GGA-PBE gives CdZnSe2 [P-4m2] a V/N of 26 Å3/atom.
GFN1-xTB (tight binding) gives C₃Ge₂Si₃ [Cmm2, No. 35] ((001) biaxial strain, ε = +0.75%) a V/N of 14 Å3/atom.
TPSS gives GaInN₂ [P4/mmm, No. 123] (at p = 5 GPa) a V/N of 11 Å3/atom.
Measurements on NiTa2 (I4/mcm) find a volume of 15.55 Å³/atom (diffraction). GGA-PBEsol gives NiTa2 [Fm-3m] a V/N of 17 Å3/atom.
GGA-PBE predicts that AuGaTe₂ [P3m1, No. 156] has a V/N of 32 Å3/atom.
PET-OMat-S (machine-learned potential) predicts that Bi₂FeLuO₆ [R3, No. 146] has a V/N of 14 Å3/atom.
In experiments on BrHg (I4/mmm), the volume is 30.00 Å³/atom (diffraction). MACE-MPA-0+D3(BJ) (machine-learned potential) gives BrHg [I4/mmm, No. 139] a V/N of 32 Å3/atom.
rev-vdW-DF2 predicts that SSeW [P3m1, No. 156] has a V/N of 19 Å3/atom.
r²SCAN predicts that CsPt₃RbS₄ [Fmm2, No. 42] has a V/N of 27 Å3/atom.
As measured, GeSe (Pnma) has a volume of 22.91 Å³/atom (diffraction). r²SCAN gives rock-salt GeSe [Fm-3m] a V/N of 22 Å3/atom.
Measurements on BaSi2 (P-3m1) at ambient pressure find a volume of 25.20 Å³/atom (diffraction). GGA-PBEsol gives trigonal BaSi2 [P-3m1] (at 1 GPa) a V/N of 24 Å3/atom.
PET-OMAD-S (machine-learned potential) gives CdS₄Sc₂ [I4̄2d, No. 122] a V/N of 20 Å3/atom.
PW91 predicts that AlInN₄Sc₂ [P3m1, No. 156] has a V/N of 14 Å3/atom.
LDA+U+SOC gives Ba₂O₆TiZr [Fm3̄m, No. 225] ((110) biaxial strain, ε = -0.8%) a V/N of 13 Å3/atom.
r²SCAN predicts that As₂GeS₂Te₂ [Cm, No. 8] has a V/N of 28 Å3/atom.
RPBE predicts that GaIn₂Lu [P4/mmm, No. 123] ([100] axis strained uniaxially by -0.8%) has a V/N of 24 Å3/atom.
GGA-PBEsol gives NiPt₂Si₄Zr [Pm, No. 6] ([001] axis strained uniaxially by +2.4%) a V/N of 15 Å3/atom.
r²SCAN gives CN₃Nb₄ [P3m1, No. 156] ((0001) biaxial strain, ε = -1.5%) a V/N of 13 Å3/atom.
GGA-PBEsol predicts that AgLiZn₂ [Fm3̄m, No. 225] has a V/N of 14 Å3/atom.
MACE-MPA-0+D3(BJ) (machine-learned potential) predicts that InN₄Sc₂Y [I4̄m2, No. 119] ((001) biaxial strain, ε = +2%) has a V/N of 13 Å3/atom.
LDA predicts that Ga₄N₃P [P4̄3m, No. 215] has a V/N of 13 Å3/atom.
GGA-PBEsol predicts that LaSn2Ge2 [P-3m1] has a V/N of 26 Å3/atom.
GGA-PBEsol gives CdHg₄Se₅ [Imm2, No. 44] a V/N of 29 Å3/atom.
EAM (force field) gives Co₉MoTa₂ [R3̄m, No. 166] ([0001] axis strained uniaxially by -0.8%) a V/N of 12 Å3/atom.